DFT results

With LAK, we obtain for AlB4N3P2 (R3m, No. 160) a calculated minimum direct band gap of 1.748 eV.
Calculations on AlIn3N2Sb2 (Cm, No. 8) with HSE06 yield a density of states within about 0.4 eV of the Fermi energy of 0.122 states/eV per atom.
With SG4, we obtain for PtAlSi (platinum aluminum silicide) (F-43m, No. 216) (remark: without LO-TO splitting) a highest phonon wavenumber at q = 0 (without LO–TO splitting) of 303 cm-1.
With HSE06, we obtain for Ga2SrB2O7 (R32, No. 155) a calculated band gap Eg of 5.7 eV.
With BLYP+U, we obtain for MgK2GeO4 (I-4, No. 82) a CBM effective mass of 0.43 m_e.
With r2SCAN, we obtain for CrCo2Al (Fm-3m) an average volume per atom of 11 Å³ per atom.
Calculations on KAuC2 (potassium gold carbide) (P4/mmm, No. 123) with HSE06 yield a calculated band gap Eg of 2.8 eV.
With LAK, we obtain for CuSi2P3 (Imm2) (remark: doubtful: it includes the strain energy of another functional's geometry) an enthalpy of formation of -0.3 eV atom⁻¹.
Calculations on Sn2PbGeSe8 (P2/m) with rVV10 yield an a of 7.103 Å, a b of 4.013 Å, a c of 10.91 Å, a mass per unit volume of 6.164 g/cm^3, a mean nearest-neighbour (NN) spacing of 2.800 Å and an interaxial angle β in the conventional cell of 95.63 deg.
With r2SCAN, we obtain for monoclinic WMgO4 (+2.25% [100]/[010] shear strain) a calculated band gap Eg of 3.8 eV. In the lab, WMgO4 (P2/c) shows an optical gap of 4.17 eV (at an unstated temperature, by ultraviolet–visible spectroscopy, on a sample made by solid-state reaction).
With r2SCAN, we obtain for Na4Br3Cl (Amm2) (remark: doubtful: two programs disagree under PBEsol) an a of 4.739 Å, a b of 10.97 Å and a c of 10.70 Å.
Calculations on the La-Pt-Sn compound LaPtSn (P-6m2, No. 187) with r2SCAN yield a calculated band gap Eg of 0.0 eV.
With PET-OMAD-S (machine-learned potential), we obtain for ZrRb2Cl2I4 (C2/m, No. 12) (biaxially strained by +1.5% in the (001) plane, cell otherwise fixed) (remark: without LO-TO splitting) a highest phonon wavenumber at q = 0 (without LO–TO splitting) of 307 cm-1.
With r2SCAN+rVV10, we obtain for the Fe-Co-Pt compound FeCo2Pt (P4/mmm, No. 123) an average volume per atom of 12 Å³ per atom.
With PBEsol, we obtain for CdHgS2 (R3m) (at 1.5 GPa) an average volume per atom of 24 Å³ per atom.
Calculations on HfGeS2 (R-3m, No. 166) with PBEsol yield an average volume per atom of 21 Å³ per atom.
Calculations on the Ba-Pd-Zn compound BaPdZn2 (R-3m, No. 166) with PET-OMAD-S (machine-learned potential) yield an enthalpy of formation of -0.4 eV atom⁻¹.
Calculations on the Zr-Co-Zn compound ZrCoZn (Imma, No. 74) with r2SCAN yield a lowest zone-center optical phonon frequency (negative if imaginary) of 33.88 cm-1.
Calculations on SrO2 (strontium oxide) (Cmcm, No. 63) (biaxially strained by +2% in the (001) plane, cell otherwise fixed) with OFR2 yield a strain energy Es of 5.457 meV per atom and an average in-plane normal stress (+ tensile, − compressive) of 2.621 GPa.
Calculations on InCd2LiTe2Se2 (Fmm2, No. 42) with PBEsol (remark: doubtful) yield an ε∞ (isotropic average) of 7.576 and a long-wavelength index of refraction (isotropic average) of 2.752.
Calculations on KGaTe2 (I4/mcm) with PET-OMAD-S (machine-learned potential) yield a lowest zone-center optical phonon frequency (negative if imaginary) of 54.86 cm-1.
Calculations on Mo6B2Ge (P312, No. 149) with HISS yield a calculated band gap Eg of 0.0 eV.
Calculations on antiperovskite AlY3C with r2SCAN yield an average volume per atom of 23 Å³ per atom.
With HSE06, we obtain for PbHgS2 (lead mercury sulfide) (P3m1, No. 156) an average volume per atom of 30 Å³ per atom.
Calculations on Ca2Mg3Ag (R-3m) with r2SCAN+SOC yield a calculated band gap Eg of 0.0 eV.
With HLE17, we obtain for Na3Fr2I2Cl3 (Cm, No. 8) a CBM effective mass of 0.41 m_e.
Calculations on RuNiGe2 (ruthenium nickel germanide) (P4/mmm, No. 123) with PBEsol yield a density of states within about 0.2 eV of the Fermi energy of 0.507 states/eV per atom, an average Fermi velocity of 4.234 10⁵ m/s, an isotropic shear modulus μ (Hill approximation) of 46.81 GPa, a Young's modulus E in the Hill approximation of 130.0 GPa, a single-crystal elastic constant C11 of 283.0 GPa and a single-crystal elastic constant C12 of 143.1 GPa.
With r2SCAN, we obtain for Ba2Ga3Si (barium gallium silicide) (P6/mmm, No. 191) a c of 5.131 Å, a mass per unit volume of 5.095 g/cm^3, a mean nearest-neighbour (NN) spacing of 2.845 Å, a shortest Ba–neighbor distance in the first coordination shell of 3.575 Å and a largest Ba–ligand distance in the first coordination shell of 3.600 Å.
With HSE06, we obtain for BaMgIn3 (I4mm) a calculated band gap Eg of 0.0 eV.
Calculations on Ag3AuSe2 (silver gold selenide) (R32, No. 155) ([11-20] axis strained uniaxially by -1%) with optB86b-vdW yield a density of states within about 0.2 eV of the Fermi energy of 0.067 states/eV per atom.
With PBEsol, we obtain for Ga2AlP3 (gallium aluminum phosphide) (I-4m2, No. 119) (P = 3 GPa) a lowest zone-center optical phonon frequency (negative if imaginary) of 90.57 cm-1, an orientation-averaged phonon thermal conductivity at 300 K of 48.38 W/(m K), a phonon thermal conductivity perpendicular to the c-axis at 300 K of 51.57 W/(m K) and an orientation-averaged phonon thermal conductivity at 300 K for isotopically pure material of 49.66 W/(m K).
Calculations on La3YIn4S12 (lanthanum yttrium indium sulfide) (Pm, No. 6) with PBEsol (remark: without LO-TO splitting) yield a highest phonon wavenumber at q = 0 (without LO–TO splitting) of 319 cm-1.